Simulation summary

Within HSE06@PBE, beta-BiI [C2/m] (started as C2/m (form 1)) is found to have a computed E$_{gap}$ of 1.0 eV. In the lab, it shows a band gap of 0.09 eV (ARPES).